Calculated properties

With DFT-HSE06, we obtain for Ca4As2S (I-42d, no. 122) a volume of 24.7 Å³/atom.

With r2SCAN+rVV10, we obtain for Ca2Ir2Ga (C2/c, no. 15) a volume of 20.5 Å³/atom.

Calculations on In3Te4 (R-3m, no. 166) with optB88-vdW yield a volume of 31.8 Å³/atom.

With r2SCAN+rVV10, we obtain for ThNiSn (F-43m) a volume of 23.3 Å³/atom. In the lab, it shows a volume of 23.35 Å³/atom (diffraction).